DFT results

Within r²SCAN, a (001) slab of Ti2Fe3Al (No. 63) is found to have a surface energy γ of 2.30 J/m^2.
Within r²SCAN, Ca2IrO4 (No. 55) is found to have a volume of 12.4 Å^3/atom. When Ca2IrO4 (P-62m) is measured, the volume is 11.70 Å³/atom (diffraction).
Sb2SeS2 (Pnma) (light: 638, lifetime: 1, gap: HSE06, bands: semilocal, shift: 0.35) was studied in HSE06, with r2SCAN's spin-orbit correction and a shift set by hand (remark: with an input set by hand), where its calculated band-gap energy (Eg) in the PV cell equals 1.69 eV. Experimentally, Sb2SeS2 (alloy, Pnma) has a band gap of 1.42 eV (film, optical transmission).
K2Sr6CrTi4Os3O24 (No. 166) was studied in r2SCAN+U, where its heat of formation equals -2.73 eV/atom.
MnInF5 (Pbam) was studied in r2SCAN+U, where its D_calc equals 4.21 g/cm3 and its energy relative to the most stable decomposition products equals 95 meV atom⁻¹.
Within r²SCAN, PdRu2O4 (No. 14) is found to have a D_calc of 7.85 g/cm3, an energy relative to the most stable decomposition products of 83 meV atom⁻¹, an E_coh of 4.95 eV/atom and an electronic density of states at the Fermi level N(EF) of 0.50 per eV per atom.
Within r²SCAN, Ag(BF4)F (No. 85) is found to have a heat of formation of -2.32 eV/atom.
Within r²SCAN, Al3SbTe3 (No. 160) is found to have a magnetic moment of 0.00 μ_B/atom.
VCr2Cu (No. 67) was studied in r²SCAN, where its volume equals 12.7 Å^3/atom.
ZnMn3O4 (No. 215) was studied in r2SCAN+U, where its calculated E_gap equals 0.94 eV.
Within r²SCAN, B2As (C2/m) is found to have a heat of formation of -0.15 eV/atom.
Cs12Ba6MnMo11O48 (No. 1) was studied in r2SCAN+U, where its energy relative to the most stable decomposition products equals 11 meV atom⁻¹.